Calculated properties

| crystal | space group | system | functional | result | observed |
|---|---|---|---|---|---|
| C4H8N2O4 | No. 12 | - | HSE06+D3 | mean atomic volume 9.2 Å³ per atom | volume 9.35 Å³/atom (diffraction) |
| europium hydride chloride (EuHCl) | No. 129 | uniaxial strain ε = +0.5% along [110] | PBEsol | largest local magnetic moment (spin contribution) 6.636 μB; strain energy per atom 0.078 meV atom⁻¹; uniaxial stress σ (positive in tension) 0.421 GPa | - |
| Mg3Hg4Se7 | R3m | R3m order with 29% unlike pairs | PBEsol | mean atomic volume 27.7 Å³ per atom | - |
| ZnGeP2 | Fdd2 | - | r2SCAN+rVV10 | threshold energy for strong absorption (10 per micrometer) 2.349 eV; reflectivity R(λ = 589 nm) 36.42 %; RI at 589 nm 4.041; extinction coefficient κ (λ = 589 nm) 0.099; RI at 193 nm 1.629; extinction coefficient κ (λ = 193 nm) 2.713 | ZnGeP2 (chalcopyrite, I-42d): refractive index 3.09 |
| cobalt monoboride (CoB) | No. 62 | +1.5% equibiaxial strain in (100) | TPSS | density of states N(E) averaged over approximately EF ± 0.2 eV 0.185 states/eV per atom | - |
| Zr3Se5Te | No. 146 | - | r2SCAN+D3(BJ) | density 5.514 g/cc; average nearest-neighbor distance 2.711 angstrom; lattice parameter a 6.616 angstrom; unit-cell parameter c 18.97 angstrom; average of the 6 shortest interatomic distances from the Zr site 2.726 angstrom | - |
| As2S2Se | R3m | +1% biaxial strain in the (0001) plane, other dimensions held | HLE17 | electron effective mass 0.22 m₀ | - |
| Au5Cu3 | No. 107 | - | HSE03 | bulk modulus B0 138 GPa | - |